Simulation summary

akimotoite (magnesium metasilicate) (under uniaxial strain of +4.5% in the [0001] direction) was studied in PBEsol, where its theoretical direct band gap equals 5.687 eV. Experimentally, unstrained MgSiO3 (enstatite, Pbca) has a band gap of 8.8 eV (300 K, normal-incidence specular reflectance). Within HSE06, C1 Ga1 Sc2 Zr1 (space group P4/mmm) is found to have a bulk elastic modulus of 122 GPa. Within SevenNet-0 (machine-learned potential), ScGa2Al3 (space group P-4m2) (remark: without LO-TO splitting) is found to have an ω$_{max}$(Γ) of 278 cm⁻¹. Within r2SCAN+D3(BJ)-ATM, Cs2 H4 Pd1 (space group P4$_{2}$/mnm) is found to have an atomic volume of 24 Å^3/atom. Within PET-OMAD-S (machine-learned potential), Al2 As1 Ga1 P2 (space group P3m1) (under uniaxial strain of -1% in the [11$\bar{2}$0] direction) is found to have an atomic volume of 21 Å^3/atom. BaCu2O2 (space group I41/amd) was studied in PET-OMat-S (machine-learned potential), where its lowest ω$_{opt}$(Γ) (< 0 if imaginary) equals 46.78 cm⁻¹. Within MACE-MPA-0 (machine-learned potential), In1 Nb1 Ta2 (space group P4/mmm) is found to have an atomic volume of 19 Å^3/atom. Ag2 Sn1 Zn1 (space group Cmmm) was studied in BEEF-vdW (remark: doubtful), where its average band velocity magnitude at E$_{F}$ equals 9.916 10⁵ m/s. Within PBEsol, Ge2 La1 Ni1 Ru1 (space group I$\bar{4}$m2) is found to have a bulk elastic modulus of 125 GPa. Al1 Mg1 O4 Sc1 (space group Imma) was studied in PBEsol (remark: without LO-TO splitting), where its ω$_{max}$(Γ) equals 675 cm⁻¹. In the lab, Al1 Mg1 O4 Sc1 (alloy, R-3m) shows a highest zone-centre phonon of 840 cm⁻¹ (polarised Raman scattering). Within r2SCAN, ordered Mg$_{0.4}$Zn$_{0.6}$S$_{0.2}$Se$_{0.8}$ (space group R3m) (biaxially strained by +0.8% in the (10$\bar{1}$0) plane) is found to have an atomic volume of 24 Å^3/atom. In1 Pt2 Sc1 (space group Fm$\bar{3}$m) was studied in LDA (VWN), where its density of states within about 0.2 eV of the Fermi energy equals 0.461 states/eV per atom and its average band velocity magnitude at E$_{F}$ equals 7.361 10⁵ m/s.